Computed values

DD-RSH-CAM with spin-orbit coupling gives tetragonal CsPb2Br5 (at the r2SCAN+rVV10 geometry) a calculated E_gap of 4.1 eV. Experiment gives CsPb2Br5 (I4/mcm) an optical gap of 3.4 eV (tetragonal layered, single crystal, UV-vis absorption). revTPSS gives KAl3(SO4)2(OH)6 [R-3m] an average volume per atom of 10 Å^3/atom. In experiments on it, the volume is 9.42 Å³/atom (diffraction).